Computed values

| compound | symmetry | system | theory | remark | result | measured |
|---|---|---|---|---|---|---|
| tetragonal GaCu$_{2}$LuS$_{4}$ | I$\bar{4}$, No. 82 | - | PBEsol | - | minimum optical phonon frequency ω$_{min}$ at the Γ point (imaginary modes negative) 57.02 cm-1; ε$_{∞}$ (isotropic average) 7.990; directionally averaged long-wavelength refractive index 2.827 | - |
| orthorhombic Zn$_{2}$Li$_{2}$RbCsO$_{4}$ | C222, No. 21 | -1% uniaxial strain along [001] | r²SCAN+D3(BJ)-ATM | - | minimum optical phonon frequency ω$_{min}$ at the Γ point (imaginary modes negative) 53.69 cm-1; ε$_{∞}$ (isotropic average) 3.423; directionally averaged long-wavelength refractive index 1.850 | - |
| trigonal Hg$_{3}$SSe$_{2}$ | P3m1, No. 156 | at 4 GPa | PET-OMat-S (machine-learned potential) | - | minimum optical phonon frequency ω$_{min}$ at the Γ point (imaginary modes negative) 15.09 cm-1 | - |
| beta-Si3N4 | P63/m | -1% uniaxial strain along [0001] | r²SCAN | - | minimum optical phonon frequency ω$_{min}$ at the Γ point (imaginary modes negative) 186.9 cm-1; lattice thermal conductivity (κ$_{xx}$ + κ$_{yy}$ + κ$_{zz}$)/3 at 300 K 196.4 W/(m K); phonon thermal conductivity κ$_{ph}$ in the plane normal to c at 300 K 134.1 W/(m K); κ$_{L}$,c(300 K) 321.2 W/(m K); average κ$_{L}$ at 300 K (isotopically pure) 206.8 W/(m K) | unstrained Si3N4 (P63/m): thermal conductivity = 30 W/(m K) (ceramic, hot-pressed with sintering aids), thermal conductivity = 69 W/(m K) (in the basal plane, 300 K); unstrained Si3N4 (β, P63/m): thermal conductivity = 180 W/(m K) (single crystal, along c, single grain within a sintered ceramic, thermoreflectance microscopy) |
| orthorhombic In$_{3}$GaSb$_{3}$As | Pmm2, No. 25 | - | r²SCAN | - | minimum optical phonon frequency ω$_{min}$ at the Γ point (imaginary modes negative) 38.62 cm-1 | - |
| tetragonal Ga$_{2}$SeI$_{4}$ | I4/mmm, No. 139 | - | PET-OMAD-S (machine-learned potential) | - | minimum optical phonon frequency ω$_{min}$ at the Γ point (imaginary modes negative) 18.56 cm-1 | - |
| spinel V$_{2}$MgO$_{4}$ | - | +1.6% uniaxial strain along [001] | r²SCAN | not the ground state; doubtful: the result may have an error that comes from the set-up or the analysis | minimum optical phonon frequency ω$_{min}$ at the Γ point (imaginary modes negative) -1416 cm-1 | - |
| Ta3W5 | Im-3m | - | PBEsol | - | minimum optical phonon frequency ω$_{min}$ at the Γ point (imaginary modes negative) 142.6 cm-1; e-ph coupling constant 0.192; electron mean free path λ (300 K) 23.53 nm | - |
| tetragonal Al$_{2}$CuHf | P4/mmm, No. 123 | - | PET-OMat-S (machine-learned potential) | - | minimum optical phonon frequency ω$_{min}$ at the Γ point (imaginary modes negative) 102.0 cm-1 | - |
| tetragonal Sn$_{2}$InAg | P4/mmm, No. 123 | +4.5% shear strain between [100] and [001] | HSE06 | - | minimum optical phonon frequency ω$_{min}$ at the Γ point (imaginary modes negative) 28.25 cm-1 | - |
| Ba2In2O5 | Ima2 | - | r²SCAN | - | minimum optical phonon frequency ω$_{min}$ at the Γ point (imaginary modes negative) 79.66 cm-1; ε$_{∞}$ (isotropic average) 4.164; directionally averaged long-wavelength refractive index 2.041 | - |
| orthorhombic AlInBa$_{2}$O$_{5}$ | Imma, No. 74 | - | r²SCAN | - | minimum optical phonon frequency ω$_{min}$ at the Γ point (imaginary modes negative) 81.09 cm-1 | - |
| tetragonal BaLi$_{2}$P$_{2}$ | I4/mmm, No. 139 | - | PBEsol | - | minimum optical phonon frequency ω$_{min}$ at the Γ point (imaginary modes negative) 102.3 cm-1 | - |
| monoclinic Sn$_{3}$ZrS$_{6}$Se$_{2}$ | C2/m, No. 12 | - | PBEsol | - | minimum optical phonon frequency ω$_{min}$ at the Γ point (imaginary modes negative) -34.74 cm-1 | - |
| triclinic Mo$_{2}$O$_{2}$I$_{7}$Br | P1, No. 1 | - | rVV10 | - | minimum optical phonon frequency ω$_{min}$ at the Γ point (imaginary modes negative) 42.00 cm-1 | - |
| tetragonal RuSc$_{4}$Mg$_{3}$ | P4/mmm, No. 123 | - | PBEsol | - | minimum optical phonon frequency ω$_{min}$ at the Γ point (imaginary modes negative) 68.96 cm-1; ab-plane electron-phonon resistivity at 300 K 28.64 micro-ohm cm; phonon-limited resistivity along the c axis at 300 K 48.13 micro-ohm cm; e-ph coupling constant 0.260; electron mean free path λ (300 K) 6.194 nm | - |
| monoclinic Au$_{2}$Ge$_{2}$BiSb | Pm, No. 6 | +1% uniaxial strain along [001] | PBEsol | - | minimum optical phonon frequency ω$_{min}$ at the Γ point (imaginary modes negative) 40.06 cm-1 | - |
| trigonal WSnSSe$_{3}$ | P3m1, No. 156 | - | r²SCAN+rVV10 | - | minimum optical phonon frequency ω$_{min}$ at the Γ point (imaginary modes negative) -43.45 cm-1 | - |
| rhombohedral TaK$_{3}$SeTe$_{3}$ | R3m, No. 160 | +1.6% uniaxial strain along [1-100] | HSE06 | - | minimum optical phonon frequency ω$_{min}$ at the Γ point (imaginary modes negative) 43.09 cm-1 | - |
| orthorhombic Bi$_{2}$Sr$_{2}$O$_{7}$ | Imma, No. 74 | - | r²SCAN | - | minimum optical phonon frequency ω$_{min}$ at the Γ point (imaginary modes negative) 57.54 cm-1 | - |
| tetragonal selenium(IV) oxide | P4$_{2}$/mbc, No. 135 | -1% biaxial strain in the (001) plane | r²SCAN+D3(BJ) | - | minimum optical phonon frequency ω$_{min}$ at the Γ point (imaginary modes negative) 47.57 cm-1 | - |
| Y2Si2S7 | C2/m | - | PBEsol | - | minimum optical phonon frequency ω$_{min}$ at the Γ point (imaginary modes negative) -157.3 cm-1; ε$_{∞}$ (isotropic average) 6.360; directionally averaged long-wavelength refractive index 2.522 | - |
| orthorhombic Cd$_{4}$S$_{3}$Te | Cmmm, No. 65 | - | PBEsol | - | minimum optical phonon frequency ω$_{min}$ at the Γ point (imaginary modes negative) -60.38 cm-1 | - |
| LuCuGe | P63mc | - | HSE06 | - | minimum optical phonon frequency ω$_{min}$ at the Γ point (imaginary modes negative) 97.77 cm-1 | - |
| M-yttrium orthotantalate | - | at 4.5 GPa | r²SCAN | - | minimum optical phonon frequency ω$_{min}$ at the Γ point (imaginary modes negative) 119.8 cm-1 | - |
| tetragonal Ru$_{7}$Ag | P4/mmm, No. 123 | on the lattice of AgCu7 | SevenNet-0 (machine-learned potential) | - | minimum optical phonon frequency ω$_{min}$ at the Γ point (imaginary modes negative) 58.52 cm-1 | - |
| tetragonal VCu$_{2}$LiSe$_{4}$ | P$\bar{4}$2m, No. 111 | - | BLYP | - | minimum optical phonon frequency ω$_{min}$ at the Γ point (imaginary modes negative) 63.14 cm-1 | - |
| orthorhombic AuPtBa$_{2}$ | Amm2, No. 38 | at 6 GPa | HSE06 | - | minimum optical phonon frequency ω$_{min}$ at the Γ point (imaginary modes negative) 56.94 cm-1 | - |
| NbRh3Ga2 | P4/mmm | - | HSE03 | - | minimum optical phonon frequency ω$_{min}$ at the Γ point (imaginary modes negative) 96.63 cm-1 | - |
| ScGaAlN3 | I4mm | - | PET-OMAD-S (machine-learned potential) | - | minimum optical phonon frequency ω$_{min}$ at the Γ point (imaginary modes negative) 146.4 cm-1 | - |
| tetragonal NbTiCN | P4mm, No. 99 | - | PBEsol | - | minimum optical phonon frequency ω$_{min}$ at the Γ point (imaginary modes negative) 142.7 cm-1 | - |
| orthorhombic In$_{2}$Rh | Cmc2$_{1}$, No. 36 | -1.5% uniaxial strain along [001] | MACE-MPA-0 (machine-learned potential) | - | minimum optical phonon frequency ω$_{min}$ at the Γ point (imaginary modes negative) 34.49 cm-1 | - |